Mg<sub>4</sub>SSe<sub>3</sub> (space group Pm-3m) (uniaxial [110] strain of +1.6%) was studied in GGA-PBEsol, where its calculated lowest direct band-gap energy E<sub>dir</sub> equals 1.758 eV.
In5P4As (space group I-4) was studied in GGA-PBEsol, where its directionally averaged hole effective mass (harmonic mean) equals 0.079 m₀, its G<sub>VRH</sub> equals 31.12 GPa, its E<sub>Hill</sub> equals 80.43 GPa, its elastic stiffness coefficient c<sub>11</sub> equals 99.14 GPa and its elastic stiffness coefficient c<sub>12</sub> equals 43.34 GPa.
Within r2SCAN meta-GGA, GaCuMn (space group P6<sub>3</sub>/mmc) ((11-20) plane strained biaxially by +2.4%, remaining dimensions unchanged) is found to have a nearest-neighbor distance averaged over all atoms of 2.543 Å, a minimum first-shell distance around Cu of 2.426 Å and a maximum first-shell bond length around copper of 2.839 Å.
Within GGA-PBEsol, In<sub>2</sub>Ni<sub>2</sub>Ge (space group P-3m1) is found to have an elastic stiffness coefficient c<sub>33</sub> of 187.3 GPa, an elastic stiffness coefficient c<sub>44</sub> of 57.25 GPa, a direction-averaged Drude plasma frequency of 4.904 eV, an in-plane Drude plasma frequency of 5.548 eV, an ω<sub>p</sub> ∥ c of 3.251 eV and a ⟨ρλ⟩ (orientational average) of 15.76 10⁻¹⁶ Ω m².
When Ca5B3O9F (Cm) is measured, a = 8.129, b = 16.051, c = 3.539 Å (diffraction structure determination, on the paper's own axes). Ca5B3O9F (space group Cm) (at 6 GPa) was studied in r2SCAN meta-GGA, where its a-axis length equals 8.000 Å, its b-axis length equals 15.73 Å, its cell parameter along the c axis equals 3.460 Å, its ρ equals 3.072 g/cm³, its nearest-neighbor distance averaged over all atoms equals 1.668 Å and its minimum first-shell distance around F equals 2.322 Å.
ScPS<sub>2</sub> (space group C2/c) was studied in GGA-PBEsol, where its E<sub>f</sub> equals -0.93 eV/atom.
When Fe (bcc, Im-3m) is measured, the saturation moment per atom is 2.2 μB. A15 Fe (space group Pm-3n) was studied in PBEsol+SOC (remark: doubtful: the result may owe much to the strain of another method's geometry), where its total magnetic moment per atom equals 2.32 μB per atom.
Mg<sub>7</sub>Se<sub>2</sub>Te<sub>5</sub> (space group R3m) was studied in r2SCAN meta-GGA, where its average electron effective mass equals 0.25 m₀.
Within r2SCAN meta-GGA, AlGaNAs (space group R3m) (strained +2.4% in shear between [0001] and [11-20]) (remark: doubtful) is found to have an electrical resistivity at 300 K of 72.5 μΩ cm.
CdIrCa<sub>2</sub>C (space group P4/mmm) was studied in HSE06 hybrid DFT, where its elastic stiffness coefficient c<sub>33</sub> equals 397.4 GPa, its elastic stiffness coefficient c<sub>44</sub> equals 33.98 GPa, its Hill-averaged Poisson ratio equals 0.252, its polycrystalline P-wave velocity equals 4.682 km s⁻¹, its transverse acoustic velocity v<sub>T</sub> in polycrystalline form equals 2.695 km s⁻¹ and its θ<sub>D</sub> from elastic constants equals 324.6 K.
Measurements on SF6 (C2/m) find a volume of 12.64 Å³/atom (diffraction). Within MACE-MPA-0+D3(BJ) (machine-learned potential), bcc SF<sub>6</sub> is found to have a V/N of 14.8 Å^3/atom.
MgSb2O6 (space group C2/m) was studied in GGA-PBEsol, where its θ<sub>D</sub> from elastic constants equals 422.9 K.
CuLa<sub>2</sub>LiO<sub>2</sub>S<sub>2</sub> (space group P-4m2) (under biaxial strain of -0.8% in the (100) plane) was studied in GGA-PBEsol, where its low-frequency dielectric constant equals 18.5.
LaAlF6 (space group Fm-3m) was studied in GW (G₀W₀@HSE06), where its calculated lowest direct band-gap energy E<sub>dir</sub> equals 11.46 eV.
Within MACE-MPA-0 (machine-learned potential), MgLiCsS<sub>2</sub> (space group C2/m) (remark: without LO-TO splitting) is found to have a highest Γ-point phonon frequency of 386 cm^-1.
In6WO12 (space group R-3) (-3.6% uniaxial strain along [0001], other dimensions held) was studied in r2SCAN meta-GGA, where its lowest q = 0 optical phonon frequency ν<sub>opt</sub> (minus sign if imaginary) equals 94.48 cm^-1, its ε<sub>∞</sub> (isotropic average) equals 4.757, its polarization-averaged long-wavelength refractive index equals 2.181 and its double refraction (n<sub>e</sub> − n<sub>o</sub>) equals -0.076.